Mo6Ni16Ge7 in Fm-3m
functional: DFT (r2SCAN)
volume: 12.3 Å³/atom

orthorhombic ordered CdSe0.75S0.25 in Pmn21, orthorhombic, Br-for-Se substitution (BrSe)
functional: a hydrogen-like model (on r²SCAN's band mass)
remark: a hydrogen-like estimate
depth of the impurity donor level below the bottom of the conduction band: 0.02 eV
deepest defect level measured from the nearest band edge: 0.02 eV

monoclinic Sc4Ti9C11 (scandium titanium carbide) in C2/m, monoclinic
functional: DFT (r2SCAN)
enthalpy of formation: -0.86 eV atom⁻¹

CsCl-type IrTi
functional: DFT (r2SCAN)
density: 13.30 g/cm³
cohesive energy (E_coh): 6.75 eV atom⁻¹
electronic density of states at the Fermi level N(EF): 0.962 per eV per atom

Y3Be2B4 in P-3m1
functional: r²SCAN+rVV10
remark: the magnetic order is undecided
largest atomic magnetic moment: 0.09 Bohr magnetons
Js: 0.05 T
absolute DOS spin polarization at EF: 9 %

hexagonal CaCuP (calcium copper phosphide) in P63/mmc, hexagonal
functional: r²SCAN+rVV10
volume: 18.1 Å³/atom

rhombohedral Al7AuP8S8SnZn7 in R3m, rhombohedral
functional: r²SCANh
calculated Eg^SOC: 1.79 eV
density: 3.72 g/cm³
energy relative to the most stable decomposition products: 46 meV atom⁻¹

tetragonal AgAu2NbTe4 (silver gold niobium telluride) in P-42m, tetragonal
functional: r²SCAN+rVV10
density: 7.53 g/cm³
energy relative to the most stable decomposition products: 19 meV atom⁻¹
cohesive energy (E_coh): 3.69 eV atom⁻¹

triclinic La12CuNi5O24 (lanthanum copper nickel oxide) in P-1, triclinic
functional: r²SCAN+U
volume: 13.7 Å³/atom

tetragonal TaNb29O31 (tantalum niobium oxide) in P4, tetragonal, neutral O vacancy defect (VO), O-rich
functional: DFT (r2SCAN)
formation energy: 0.72 eV

triclinic Ge4Se4Te3 in P-1, triclinic, non-spin-polarized
functional: r²SCAN+rVV10
density: 5.17 g/cm³
cohesive energy (E_coh): 3.28 eV atom⁻¹

trigonal Cl2NiSiY2 in P3m1, trigonal
functional: r²SCAN+rVV10
volume: 22.3 Å³/atom

tetragonal Cs2SrF4 (cesium strontium fluoride) in I4/mmm, tetragonal, (001) slab
functional: r²SCAN+rVV10
specific surface energy: 0.27 J/m^2

monoclinic Ge2PbSe4Sn in Pm, monoclinic
functional: DFT (r2SCAN)
elastic shear modulus: 15 GPa
E-modulus: 37 GPa

orthorhombic Pd5Cu2Ge (palladium copper germanide) in Pbam, orthorhombic, (041) slab
functional: DFT (r2SCAN)
specific surface energy: 1.46 J/m^2

hexagonal HgZn6O7 (mercury zinc oxide) in P63, hexagonal, (11-20) slab
functional: r²SCAN+rVV10
E_vac − E_VBM (semilocal DFT): 6.11 eV
semilocal EA: 5.65 eV

B2 IrLu, (221) slab
functional: DFT (r2SCAN)
workfunction: 3.45 eV

tetragonal F2GdLiMgO4Si in I41/acd, tetragonal
functional: hybrid DFT (HSE06)
calculated band gap: 6.60 eV

orthorhombic BaCaGeO4 in Pnma, orthorhombic, (100) slab
functional: r²SCAN+rVV10
specific surface energy: 0.85 J/m^2

orthorhombic F2Ge4Se7 in C2221, orthorhombic
functional: r²SCAN+rVV10
enthalpy of formation: -0.72 eV atom⁻¹

Cu4O4N in P-1, (001) surface
functional: r²SCAN+U+rVV10
specific surface energy: 0.12 J/m^2

cubic bismuth oxide in I213, cubic
functional: DFT (r2SCAN)
volume: 18.1 Å³/atom
lab value: Bi2O3 (P-421c): volume 16.91 Å³/atom (diffraction)

tetragonal CaCoNiSi2 (calcium cobalt nickel silicide) in I-4m2, tetragonal, (105) slab
functional: DFT (r2SCAN)
specific surface energy: 1.47 J/m^2

monoclinic SrSn3Se4 (strontium tin selenide) in Pm, monoclinic
functional: r²SCAN+rVV10
calculated band gap: 0.72 eV

rhombohedral Mg5SSe3Te in R3m, rhombohedral
functional: evGW0 from r²SCAN
minimum direct band gap (evGW0): 3.08 eV

BaMg5Ge3 in Cmcm
functional: DFT (r2SCAN)
density: 3.73 g/cm³
energy relative to the most stable decomposition products: 38 meV atom⁻¹
cohesive energy (E_coh): 2.89 eV atom⁻¹
electronic density of states at the Fermi level N(EF): 0.02 per eV per atom

hexagonal TlGdSe2 (thallium gadolinium selenide) in P63/mmc, hexagonal
functional: DFT (r2SCAN)
largest atomic magnetic moment: 6.99 Bohr magnetons
Js: 0.00 T
energetic preference for ferromagnetism over the lowest-lying alternative ordering: -3 meV per magnetic atom

Ti4Os2O in Fd-3m
functional: DFT (r2SCAN)
elastic shear modulus: 101 GPa
E-modulus: 263 GPa

tetragonal intermetallic Mn9Al in P4/m, tetragonal
functional: DFT (r2SCAN)
remark: the magnetic order is undecided
largest atomic magnetic moment: 3.70 Bohr magnetons
Js: 0.29 T
absolute DOS spin polarization at EF: 22 %

ZnSn3O7 in P63
functional: hybrid DFT (HSE06)
calculated Eg^dir: 3.09 eV
calculated Eg^SOC: 2.94 eV

monoclinic B4HfO8 in C2/c, monoclinic, (001) slab
functional: DFT (r2SCAN)
VBM depth below vacuum: 8.28 eV

rhombohedral In2Al2C (indium aluminum carbide) in R-3m, rhombohedral
functional: DFT (r2SCAN)
net magnetization: 0.00 μ_B/atom